{"compound": "Zr4Ti2AgIn", "space_group": "#6", "method": "SevenNet-l3i5 (machine-learned potential)", "ΔH_f [eV per atom]": -0.09}
{"compound": "Cu2TlGaSe4", "space_group": "#121", "method": "MACE-MPA-0+D3(BJ) (machine-learned potential)", "elastic stiffness constant C44 [GPa]": 24.98, "polycrystalline Poisson's ratio ν (Hill average)": 0.362, "polycrystalline longitudinal sound velocity [km/s]": 3.612, "transverse sound velocity v_t of the polycrystalline aggregate [km/s]": 1.680, "Debye temperature from elastic constants [K]": 196.7}
{"compound": "ZnTl2SnAs4", "space_group": "#121", "method": "GGA-PBEsol", "elastic stiffness constant C44 [GPa]": 34.28, "polycrystalline Poisson's ratio ν (Hill average)": 0.294, "polycrystalline longitudinal sound velocity [km/s]": 3.582, "transverse sound velocity v_t of the polycrystalline aggregate [km/s]": 1.933, "Debye temperature from elastic constants [K]": 212.8}
{"compound": "PtN2O2", "space_group": "R-3m", "system": "at 2 GPa", "method": "HSE06+D3", "relative volume change [%]": -6.190}
{"compound": "HfSn2S5Se", "space_group": "#156", "method": "rVV10", "remark": "without LO-TO splitting", "highest optical phonon frequency at Γ [cm^-1]": 332}
{"compound": "Nb2PtAl3", "space_group": "P63/mmc", "method": "r2SCAN+rVV10", "volume [Å³/atom]": 15.6}
{"compound": "Hf2SSe2Te", "space_group": "#156", "system": "+1.5% uniaxial strain along [11-20]", "method": "DFT-LDA", "density of states N(E) averaged over approximately E_F ± 0.2 eV [states/eV per atom]": 0.207}
{"compound": "Al2O3", "space_group": "P63/mmc", "method": "HSE06+BSE", "E_b (lowest direct exciton) [eV]": 0.523, "lowest optically allowed excitonic transition energy [eV]": 5.714, "real part of the complex refractive index at 589 nm with excitonic effects": 1.734, "experiment": "Al2O3 (R-3c): exciton binding = 0.13 eV (from a model of the critical points, by vacuum ultraviolet spectroscopy); Al2O3 (phase not stated): refractive index = 1.768 (single crystal, at 589.3 nm, 300 K)"}
{"compound": "RuPdP", "space_group": "F-43m", "method": "PBEsol+DMFT", "calculated energy gap [eV]": 0.00}
{"compound": "CaHfSb2", "space_group": "#160", "method": "GGA-PBEsol", "ΔH_f [eV per atom]": -0.71}
{"compound": "D022 NbAl3", "system": "-2.4% biaxial strain in the (110) plane", "method": "r2SCAN meta-GGA", "lattice parameter a [Å]": 3.802, "cell parameter along the c axis [Å]": 8.372, "mass density [g/cm3]": 4.774, "average nearest-neighbor distance [Å]": 2.646, "shortest Al–neighbor distance in the first coordination shell [Å]": 2.646, "longest Al bond length in the first coordination shell [Å]": 2.827, "experiment": "unstrained NbAl3 (DO22, I4/mmm): density = 4.5 g/cm³ (approximate); unstrained NbAl3 (I4/mmm): a = 3.845, c = 8.601 Å (diffraction)"}
{"compound": "Hf5C2Ge2Sn", "space_group": "#160", "method": "r2SCAN meta-GGA", "density of states N(E) averaged over approximately E_F ± 0.2 eV [states/eV per atom]": 0.443}
{"compound": "Mg2Cd3ZnTe6", "space_group": "#21", "method": "r2SCAN meta-GGA", "orientationally averaged effective hole mass (harmonic average) [mₑ]": 0.319}
{"compound": "Ba2V3O9", "space_group": "#4", "method": "HSE06 hybrid DFT", "volume [Å³/atom]": 15.1, "experiment": "volume = 14.70 Å³/atom (diffraction)"}
{"compound": "SC16 GaAs", "system": "+2.25% biaxial strain in the (111) plane, other dimensions held", "method": "bond-order (force field)", "lowest zone-center optical phonon frequency (negative if imaginary) [cm^-1]": 86.63}
{"compound": "InGaAl2Sb4", "space_group": "Amm2", "method": "LAK", "CBM effective mass [mₑ]": 0.09}